Formula  Space group  System  observed  Functional  Result
Zn₄Sr₉Li₂O₁₄  #12  -  -  DFT-HSE06  calculated bandgap 3.69 eV
Ti₃SrO₇  #11  -  -  DFT-HSE06  calculated bandgap 4.23 eV
AuCsTe  #51  -  volume = 39.55 Å³/atom (diffraction)  HSE06+D3  atomic volume 37.1 Å³/atom
In₃AuSr  #107  (213) surface  -  DFT-r2SCAN  surface formation energy 0.70 J/m^2
AlMg₂AgSe₄  #121  -  -  r2SCAN+rVV10  calculated bandgap 2.38 eV
Rh₂MgGe  #225  -  -  DFT-r2SCAN  density 9.07 g/cm³; formation energy with respect to competing phases -5 meV per atom; cohesion energy 4.76 eV atom⁻¹; D(E_F) 0.27 per eV per atom
MgLiPO₄  #63  -  -  DFT-r2SCAN  modulus of elasticity in shear 74.9 GPa; elastic modulus 185 GPa
PbCaTe₂  #166  (10-17) surface  -  r2SCAN+rVV10  surface formation energy 0.46 J/m^2
OsRu  #187  (10-10) surface  -  DFT-r2SCAN  surface formation energy 3.45 J/m^2
MoZrN₂  #194  -  -  DFT-r2SCAN  density 8.20 g/cm³; formation energy with respect to competing phases 343 meV per atom; cohesion energy 6.16 eV atom⁻¹; D(E_F) 0.26 per eV per atom
Al₆Cu₃Fe  #156  -  -  DFT-r2SCAN  atomic volume 14.3 Å³/atom
SnGa₂CaN₄  #121  -  -  DFT-r2SCAN  density 5.35 g/cm³; formation energy with respect to competing phases 162 meV per atom; cohesion energy 4.24 eV atom⁻¹
catangasite (TaGa₃Ca₃Si₂O₁₄)  -  -  volume = 12.34 Å³/atom (293 K, diffraction)  DFT-r2SCAN  atomic volume 12.3 Å³/atom
alpha-AlKH₄  -  -  -  the RPA on a reaction (on r2SCAN's orbitals)  RPA decomposition energy per H₂ released 0.70 eV per molecule
CoLa₂Ba  #164  -  -  DFT-r2SCAN  density 5.31 g/cm³; formation energy with respect to competing phases 88 meV per atom; cohesion energy 3.61 eV atom⁻¹; D(E_F) 0.68 per eV per atom
V₂SiO₅  #141  (001) surface  -  DFT-r2SCAN  ionisation energy 4.59 eV
Li6Sn2O7  P-1  -  -  DFT-r2SCAN  formation energy -2.04 eV atom⁻¹
Li₄CaB₂O₆  #58  -  -  DFT-HSE06  formation energy -2.54 eV atom⁻¹
SrK₆Br₈  #225  -  -  DFT-r2SCAN  density 2.76 g/cm³; formation energy with respect to competing phases 5 meV per atom; cohesion energy 3.24 eV atom⁻¹
MgSbF₅  #14  -  -  DFT-r2SCAN  modulus of elasticity in shear 29 GPa; elastic modulus 73 GPa
SnNa₂Br₄  #65  -  -  r2SCAN+rVV10  net magnetization 0.00 μB per atom
MoPd8  I4/mmm  -  -  DFT-r2SCAN  density 11.76 g/cm³; formation energy with respect to competing phases -43 meV per atom; cohesion energy 4.36 eV atom⁻¹; D(E_F) 0.80 per eV per atom
V₃ZnO₇  #62  -  -  r2SCAN+U  max. atomic moment 0.73 Bohr magnetons; magnetization 0.26 T; energy by which FM order is favored over the best competing order 0.8 meV per magnetic atom
Cu3SbTe4  I-42m  -  -  DFT-r2SCAN  formation energy -0.10 eV atom⁻¹
BaMg₂P₂O₈  #148  -  -  DFT-r2SCAN  bulk modulus B 77 GPa
Ir₃Fe₂  #139  (107) surface  -  DFT-r2SCAN  WF 5.09 eV
Bi₂TlF₇  #65  -  -  DFT-HSE06  calculated minimum direct band gap 4.96 eV
NiLuC₂  #8  -  -  DFT-r2SCAN  modulus of elasticity in shear 111 GPa; elastic modulus 274 GPa
Ga₆NiCe  #123  -  -  DFT-r2SCAN  density 7.24 g/cm³; formation energy with respect to competing phases -7 meV per atom; cohesion energy 3.70 eV atom⁻¹; D(E_F) 0.38 per eV per atom
Mn3Fe13  Amm2  -  -  DFT-r2SCAN  net magnetization 2.29 μB per atom
AlPt₆Ti  #225  -  -  DFT-r2SCAN  formation energy -0.83 eV atom⁻¹
Sb₂S  #164  -  -  DFT-HSE06  calculated bandgap 0.00 eV